DFT results

Lu$_3$InO$_6$ (R$\bar{3}$); DFT (r2SCAN); mean atomic volume: 13.7 Å³/atom
(SCl$_3$)$_2$(S$_2$O$_7$) (C2); r2SCAN+D4; mean atomic volume: 21.2 Å³/atom
Hf$_3$Rh$_4$Ge$_4$ (Immm); DFT (r2SCAN); mean atomic volume: 16.2 Å³/atom
Rb2ZrF6 (P-3m1); r2SCAN+U; mean atomic volume: 17.2 Å³/atom; vs measured: volume = 17.60 Å³/atom (diffraction)